Calculated properties

orthorhombic V2PdAu2 (space group Immm, #71), (017) slab / DFT (r2SCAN) (remark: perhaps lowered by a distortion) / surface energy γ: 1.48 J/m²
triclinic K3MnGa2O6(OH)4 (space group P1, #1) / DFT (r2SCAN) / formation energy: -1.60 eV atom⁻¹
orthorhombic CaV4CoInSi (space group Cmcm, #63) / DFT (r2SCAN) (remark: the magnetic order is undecided) / maximum on-site magnetic moment: 1.68 Bohr magnetons / volume magnetization μ0M: 0.03 T / Fermi-level spin polarization magnitude: 3 %
hexagonal LaRu2 (space group P63/mmc, #194) / DFT (r2SCAN) / formation energy: -0.12 eV atom⁻¹
triclinic BiCuVO6 (space group P-1, #2) / r2SCAN+rVV10 / formation energy: -1.44 eV atom⁻¹
rhombohedral Zn11Fe2O14 (space group R3m, #160) / r2SCAN+U / average volume per atom: 11.6 Å^3/atom
NbCo2 (space group P4/mmm) / r2SCAN+rVV10 / average volume per atom: 13.2 Å^3/atom; vs measured: NbCo2 (Fd-3m): volume 12.95 Å³/atom (diffraction)
La2Mo2Te5 (space group P4/mmm) / r2SCAN+rVV10 / average volume per atom: 30.0 Å^3/atom